crystal	symmetry	case	method	remark	result	observed
NiAgPd2In2	P3m1	+2% biaxial strain in the (11-20) plane, other dimensions held	DFT-PBEsol	-	density of states within about 0.2 eV of the Fermi level 0.463 states/eV per atom; energy relative to the unstrained cell 11.96 meV/atom; mean in-plane stress, positive in tension 5.648 GPa	-
CuBaTe2	#129	-	DFT-PBEsol	without LO-TO splitting	highest zone-center phonon 197 cm⁻¹	-
alpha-NiMoO4	C2/m	+1.6% biaxial strain in the (100) plane	DFT-HSE06	doubtful	hole mass (harmonic mean over directions) 1.825 m_e	-
Ni5PtCoPd3	#6	(001) plane strained biaxially by +1.5%	BEEF-vdW	-	density of states within about 0.2 eV of the Fermi level 1.390 states/eV per atom; spin polarisation near the Fermi level -72.35 %; largest spin moment on one atom 1.902 μB	-
Zn4MgO5	#71	(001) plane strained biaxially by +2%	DFT-r2SCAN	-	energy relative to the unstrained cell 8.094 meV/atom; mean in-plane stress, positive in tension 6.589 GPa	-
Ta5V3	#123	-	DFT (LDA)	-	theoretical band gap 0.00 eV	-
MoAg2MgSe4	#82	-	HSE12s	not the ground state	theoretical band gap 1.53 eV	-
PtZn2Al	P63/mmc	-	DFT-HSE06	-	density of states within about 0.2 eV of the Fermi level 0.183 states/eV per atom	-
Pt3NbS4Se4	#187	-	HSE06+D3(BJ)	-	density of states within about 0.4 eV of the Fermi level 0.430 states/eV per atom	-
V2MgO5	#63	+1.2% uniaxial strain parallel to [001]	DFT-PBEsol	-	largest spin moment on one atom 0.985 μB; energy relative to the unstrained cell 0.524 meV/atom; uniaxial stress, positive in tension 1.255 GPa	-
Al7Ti	#225	-	WC	-	density of states within about 0.2 eV of the Fermi level 0.651 states/eV per atom	-
OsU2C2	#139	(001) plane strained biaxially by +2.4%	DFT-PBEsol	-	lowest optical phonon at the zone centre (negative if imaginary) 87.60 cm⁻¹	-
GaAl5As4Sb2	P3m1	+1.8% shear strain between [0001] and [1-100]	HSEsol	-	theoretical smallest direct gap 0.539 eV	-
chalcopyrite CdGeAs2	#122	at a pressure of 0.5 GPa	DFT-r2SCAN	doubtful: the gap is so narrow that the bands may be crossed or inverted	theoretical smallest direct gap 0.120 eV	CdGeAs2 (I-42d) at ambient pressure: band gap 0.53 eV
Pt3TeSe5	#146	-	DFT (LDA)	doubtful: it includes the strain energy of another functional's geometry	formation energy -0.40 eV per atom	-
Sn3GeO8	#47	(010) plane strained biaxially by -0.5%	rigid-ion Morse (force field)	-	volume 11.2 Å³ per atom	-
scheelite-type VYO4	-	-	DFT-PBEsol	-	volume 11.6 Å³ per atom	VYO4 (I41/amd): volume 13.28 Å³/atom (diffraction)
CO2	Pbcn	-	r2SCAN+rVV10	-	electron effective mass 0.71 electron masses	-
ZrTi2S	Cmcm	-	DFT-PBEsol	-	bulk modulus 151 GPa	-
CsCoS2	Immm	-	WC	-	density of states within about 0.2 eV of the Fermi level 0.932 states/eV per atom; spin polarisation near the Fermi level -18.30 %; largest spin moment on one atom 0.823 μB	-
Cu3PdMg2	#166	-	EAM (force field)	without LO-TO splitting	highest zone-center phonon 282 cm⁻¹	-
In3Cu2Y3	#189	-	SevenNet-l3i5 (machine-learned potential)	-	shear modulus (Hill average) 18.30 GPa; Young's modulus (Hill average) 50.22 GPa; elastic constant C11 87.67 GPa; elastic constant C12 55.77 GPa; elastic constant C13 57.74 GPa; elastic constant C33 73.88 GPa	-
Ga8B4AsPSb10	Cm	-	PET-OMAD-S (machine-learned potential)	-	shear modulus (Hill average) 33.76 GPa; Young's modulus (Hill average) 86.18 GPa; Poisson's ratio (Hill average) 0.276; Vickers hardness (empirical estimate) 5.098 GPa; longitudinal speed of sound in a polycrystal 4.385 km/s; transverse speed of sound in a polycrystal 2.438 km/s	-
β-O	-	-	HSE06+D3(BJ)	-	magnetic moment 1.00 μB per atom	-
GaBi2SbTe6	#6	Pm configuration, 30% heteroatomic pairs	r2SCAN+rVV10	-	volume 32.7 Å³ per atom	-
Ba3SiO	#221	-	revTPSS	-	volume 30.6 Å³ per atom	-
Fe2Al2Si	P-3m1	-	DFT-PBEsol	-	bulk modulus 170 GPa	-
ZrAuPO5	#15	-	DFT-HSE06	-	theoretical smallest direct gap 4.092 eV	-
CoRhMo2	#123	-	r2SCAN+rVV10	-	density of states within about 0.2 eV of the Fermi level 0.600 states/eV per atom; mean Fermi velocity 5.628 10⁵ m/s	-
Zn3GeS4	#25	-	r2SCAN+rVV10	-	hole mass (harmonic mean over directions) 0.774 m_e	-
Zn3HgBe3Se7	#160	-	DFT-r2SCAN	-	theoretical band gap 1.25 eV	-
tetragonal PbCsBr3	-	+2.4% (001) biaxial strain, out-of-plane dimension fixed	DFT-HSE06	-	mean distance to the nearest neighbour 3.199 Å; shortest distance from Br to its first shell of neighbours 3.017 Å; longest distance from Br to its first shell of neighbours 3.054 Å	-